First-principles data

compound & space group & system & theory & remark & result & lab value \\
\hline
NaRbS & P4/nmm & potassium-for-sodium substitution, sublattice concentration 1/8 & r2SCAN & - & calculated width of the largest electronic gap close to EF 2.934 eV; calculated highest occupied to lowest unoccupied eigenvalue gap 2.934 eV & - \\
Al3As4Ga5Sb4 & Cm & - & r2SCAN & - & calculated width of the largest electronic gap close to EF 0.429 eV; calculated highest occupied to lowest unoccupied eigenvalue gap 0.429 eV & - \\
GeS2Se2Sn & P3m1 & - & GW (G0W0 from HSE06) & doubtful & calculated width of the largest electronic gap close to EF 0.999 eV; calculated highest occupied to lowest unoccupied eigenvalue gap 0.999 eV & - \\
PtCuPS2 & Cmc21 & neutral Ar interstitial, 30-atom cell & B1WC & doubtful & calculated width of the largest electronic gap close to EF 0.939 eV; calculated highest occupied to lowest unoccupied eigenvalue gap 0.939 eV & - \\
rock-salt OZn & Fm-3m & - & M08-SO & - & calculated width of the largest electronic gap close to EF 6.042 eV; calculated highest occupied to lowest unoccupied eigenvalue gap 6.042 eV & OZn (P63mc): band gap 3.2 eV (300 K) \\
B2CaO6Si & R-3 & - & HSE06 & - & calculated width of the largest electronic gap close to EF 7.819 eV; calculated highest occupied to lowest unoccupied eigenvalue gap 7.819 eV & - \\
rhombohedral Bi2Se3 & R-3m & germanium-for-bismuth substitution, sublattice concentration 1/14 & HSE06+D3(BJ) & - & calculated width of the largest electronic gap close to EF 0.642 eV; calculated highest occupied to lowest unoccupied eigenvalue gap 0.000 eV & undoped Bi2Se3 (quintuple-layer structure, R-3m): band gap 0.3 eV (ARPES) \\
O4Pb3 & P42/mbc & - & LDA & - & calculated width of the largest electronic gap close to EF 1.207 eV; calculated highest occupied to lowest unoccupied eigenvalue gap 1.207 eV & band gap 2.25 eV (red lead) \\
CKN & Pmmn & oxygen-for-nitrogen substitution, sublattice concentration 1/8 & v2-sregTM & - & calculated width of the largest electronic gap close to EF 4.096 eV; calculated highest occupied to lowest unoccupied eigenvalue gap 0.615 eV & - \\
OsP4Ru & P2/m & manganese-for-ruthenium substitution, sublattice concentration 1/8 & rMS-RPBEl & - & calculated width of the largest electronic gap close to EF 0.572 eV; calculated highest occupied to lowest unoccupied eigenvalue gap 0.572 eV & - \\
orthorhombic GaLaO3 & - & - & DD-r2SCANH & - & calculated width of the largest electronic gap close to EF 6.404 eV; calculated highest occupied to lowest unoccupied eigenvalue gap 6.404 eV & band gap 4.4 eV \\
O6PbRa2Te & Fm-3m & bismuth-for-lead substitution, sublattice concentration 1/4 & HSE06 & - & calculated width of the largest electronic gap close to EF 1.942 eV; calculated highest occupied to lowest unoccupied eigenvalue gap 0.000 eV & - \\
Na2PdH4 & I4/mmm & Fe substituting for Pd, 1 in 4 & GW (G0W0 from HSE06) & - & calculated width of the largest electronic gap close to EF 1.917 eV; calculated highest occupied to lowest unoccupied eigenvalue gap 1.917 eV & - \\
RbGeO6I & P312 & neutral O vacancy, 27-atom cell & r2SCAN & - & calculated width of the largest electronic gap close to EF 2.740 eV; calculated highest occupied to lowest unoccupied eigenvalue gap 2.740 eV & - \\
Hf3S2Se8Sn2 & P-3m1 & lead-for-tin substitution, sublattice concentration 1/6 & mBEEF & doubtful & calculated width of the largest electronic gap close to EF 0.264 eV & - \\
Pb7SSe5Te & Cm & - & HSE06 & - & calculated width of the largest electronic gap close to EF 0.812 eV; calculated highest occupied to lowest unoccupied eigenvalue gap 0.812 eV & - \\
MoS2Se2W & P-6m2 & tellurium-for-sulfur substitution, sublattice concentration 1/8 & rev-vdW-DF2 & - & calculated width of the largest electronic gap close to EF 0.704 eV; calculated highest occupied to lowest unoccupied eigenvalue gap 0.704 eV & MoS2Se2W (alloy, P63/mmc): optical gap 1.74 eV (nanostructure, UV-Vis absorbance) \\
CuO3Si & Pmma & - & HSE06+D3(BJ) & not the ground state; doubtful & calculated width of the largest electronic gap close to EF 3.826 eV & CuO3Si (dehydrated dioptase, R-3): band gap 3.52 eV (powder, 300 K, UV-VIS reflectance) \\
AgBr6Na2Sb & R3 & - & HSE06 & - & calculated width of the largest electronic gap close to EF 2.740 eV; calculated highest occupied to lowest unoccupied eigenvalue gap 2.740 eV & - \\
Ba3Cr2S6 & R-3c & N substituting for S, 1 in 24 & r2SCAN+rVV10 & not the ground state & calculated width of the largest electronic gap close to EF 0.656 eV; calculated highest occupied to lowest unoccupied eigenvalue gap 0.656 eV & - \\
inverse spinel Ga2NiO4 & Imma & fluorine-for-oxygen substitution (next to 3 Ga and 1 Ni), sublattice concentration 1/16 & HSE06 & not the ground state; doubtful: the moment doesn't fit the electron count, so bands are partly filled on this k-mesh & calculated width of the largest electronic gap close to EF 2.426 eV; calculated highest occupied to lowest unoccupied eigenvalue gap 0.000 eV; net magnetic moment of the simulation cell (spin only) 7.75 Bohr magnetons; maximum spin magnetic moment on a single atom 1.726 Bohr magnetons & Ga2NiO4 (alloy, Fd-3m): band gap 3.8 eV (film, spectroscopic ellipsometry) \\
AgPRb2S4 & P-1 & neutral vacancy on the sulfur sublattice (site 2 of 4), 32-atom supercell & HSE06 & - & calculated width of the largest electronic gap close to EF 3.275 eV; calculated highest occupied to lowest unoccupied eigenvalue gap 3.275 eV & undoped AgPRb2S4 (P-1): band gap 2.6 eV (298 K, diffuse reflectance) \\
GeNa2S3 & P21/c & gallium-for-germanium substitution, Ga doping level: 25% & r2SCANh & - & calculated width of the largest electronic gap close to EF 3.030 eV; calculated highest occupied to lowest unoccupied eigenvalue gap 0.417 eV; net magnetic moment of the simulation cell (spin only) 1 Bohr magnetons; maximum spin magnetic moment on a single atom 0.389 Bohr magnetons & - \\
Al3GaInN5 & Cm & oxygen-for-nitrogen substitution (next to 2 Al, 1 Ga and 1 In), sublattice concentration 1/15 & HSE06 & - & calculated width of the largest electronic gap close to EF 2.407 eV; calculated highest occupied to lowest unoccupied eigenvalue gap 0.000 eV & - \\
HgO & P3221 & Ir substituting for Hg, 8.33% Ir & HSE06 & - & calculated width of the largest electronic gap close to EF 0.548 eV; calculated highest occupied to lowest unoccupied eigenvalue gap 0.440 eV; net magnetic moment of the simulation cell (spin only) 1 Bohr magnetons; maximum spin magnetic moment on a single atom 0.595 Bohr magnetons & undoped HgO (Pnma): band gap 2.21 eV (300 K) \\
CdMg2Te5Zn2 & I-4m2 & silver-for-magnesium substitution, sublattice concentration 1/10 & r2SCAN & - & calculated width of the largest electronic gap close to EF 1.771 eV; calculated highest occupied to lowest unoccupied eigenvalue gap 0.000 eV & - \\
wurtzite-derived N3PZn2 & - & - & DD-PBE0 & - & calculated width of the largest electronic gap close to EF 4.445 eV; calculated highest occupied to lowest unoccupied eigenvalue gap 4.445 eV & optical gap 3.7 eV (at an unstated temperature, by diffuse reflectance spectroscopy, on a powder) \\
AlGa3In3Sb7 & P1 & - & HSE06 & - & calculated width of the largest electronic gap close to EF 0.653 eV; calculated highest occupied to lowest unoccupied eigenvalue gap 0.653 eV & - \\
Ga5InS6 & P3m1 & zinc-for-indium substitution, sublattice concentration 1/4 & DD-RSH-CAM & - & calculated width of the largest electronic gap close to EF 1.749 eV; maximum spin magnetic moment on a single atom 0.150 Bohr magnetons & - \\
AgCrTiS4 & P2 & neutral Cr-on-Ti antisite (site 1 of 2), 28-atom cell & r2SCAN+rVV10 & doubtful: the moment doesn't fit the electron count, so bands are partly filled on this k-mesh & calculated width of the largest electronic gap close to EF 0.340 eV; calculated highest occupied to lowest unoccupied eigenvalue gap 0.000 eV & - \\
Cd2S3SeZn2 & P2 & iodine-for-selenium substitution, sublattice concentration 1/4 & TASK & - & calculated width of the largest electronic gap close to EF 2.673 eV; calculated highest occupied to lowest unoccupied eigenvalue gap 0.000 eV & - \\
Al2NbO8Ta & C2 & neutral tantalum-on-aluminum antisite (site 1 of 2), 24-atom supercell & DSH & doubtful: the moment doesn't fit the electron count, so bands are partly filled on this k-mesh & calculated width of the largest electronic gap close to EF 2.975 eV; calculated highest occupied to lowest unoccupied eigenvalue gap 0.000 eV; net magnetic moment of the simulation cell (spin only) 1 Bohr magnetons; maximum spin magnetic moment on a single atom 0.817 Bohr magnetons & - \\